Computed values

When the (001) surface of eta-Fe₂C (7.0 Å thick) is calculated with PBEsol, the calculated band gap is 0.0 eV. We ran PBE on a (100)-oriented slab of Ag1 Al1 Cu1 (roughly 8 angstroms thick) and found that its calculated band gap is 0.0 eV. When B1 Cs1 Se3 (P2₁/c) is calculated with HSE06@PBE, the calculated band gap is 2.6 eV. We ran PBE0@PBE on the (001) surface of Cl1 K1 (12.4 Å thick) and found that its calculated band gap is 7.0 eV. In the lab, bulk Cl1 K1 (rocksalt, Fm-3m) shows a band gap of 8.4 eV. We ran HSE06@PBE on the (101̄0) surface of Mg1 S1 (P6₃mc) (3.5 Å thick) and found that its calculated band gap is 2.1 eV. When CaHfS3 (R32) is calculated with r2SCAN, the calculated band gap is 2.1 eV. We ran LDA on the (100) surface of As3 Bi1 Ni4 (Imm2) (3.7 Å thick) and found that its calculated band gap is 0.0 eV. We ran r²SCAN+D3(BJ) on the (010) surface of α-Ga (19.1 Å thick) and found that its calculated band gap is 0.0 eV. In the lab, bulk Ga (Cmce) shows a band gap of 0 eV (a metal, no gap). When the (100) surface of B2 Nb3 (P4/mbm) (9.2 Å thick) is calculated with LDA, the calculated band gap is 0.0 eV. In the lab, bulk B2 Nb3 (P4/mbm) shows a band gap of 0 eV (metallic, no gap). We ran LAK on the (001) surface of Ge1 Pt1 Ru1 Si1 (P2₁) (14.8 Å thick) and found that its calculated band gap is 0.0 eV. We ran HSE06@PBE on Al1 Ga1 In2 O6 (R3) and found that its calculated band gap is 3.8 eV. We ran HSE03 on a nanosheet of S2 W1 (P6₃/mmc) (2-layer-thick film) and found that its calculated band gap is 1.8 eV. In the lab, S2 W1 (trilayer, P63/mmc) shows an optical gap of 1.53 eV (few layers, 3 layers, photoluminescence). We ran LDA on a sheet of ZnAl2P2I2 (Fmm2) (1 layer) and found that its calculated band gap is 1.4 eV. When the (11-20) surface of SnSi3 (P3m1) (4.0 Å film, hydrogen-capped) is calculated with HSE06, the calculated band gap is 3.5 eV. We ran LDA on the (112̄0) surface of Mg1 Se2 Zn1 (P3m1) (6.1 Å thick) and found that its calculated band gap is 2.4 eV. We ran BLYP on a (111) film of IrSi2 (about 10 Å thick, with Ge for the outermost Si) and found that its calculated band gap is 0.0 eV.